Simulation summary

Crystal & Space group & expt. & Theory & Result \\
\hline
orthorhombic TaLaPb2O6 & Amm2 & - & DFT-PBE & density 7.423 g/cc; nearest-neighbor distance averaged over all atoms 2.091 Å; a-axis length 8.079 Å; cell length b 6.557 Å; length of lattice vector c 7.012 Å; average distance from the La site to its 6 nearest neighbors 2.429 Å \\
monoclinic ordered SnS0.25Te1.75 & Pm & - & rev-vdW-DF2 & density 5.999 g/cc; nearest-neighbor distance averaged over all atoms 2.839 Å; a-axis length 7.127 Å; cell length b 4.282 Å; length of lattice vector c 12.71 Å; β (conventional cell) 92.01 deg \\
Mg3Zn2S3Se2 & Cm & - & DFT-r2SCAN & density 3.357 g/cc; nearest-neighbor distance averaged over all atoms 2.398 Å; a-axis length 13.27 Å; cell length b 3.997 Å; length of lattice vector c 9.803 Å; β (conventional cell) 119.5 deg \\
perovskite potassium tantalum oxide & - & density 7.022 g/cm³ (cubic perovskite, calculated from crystal structure), a = 3.989 Å (cubic perovskite) & DFT-PBE & density 6.808 g/cc; nearest-neighbor distance averaged over all atoms 2.181 Å; a-axis length 4.029 Å; average distance from the K site to its 12 nearest neighbors 2.849 Å \\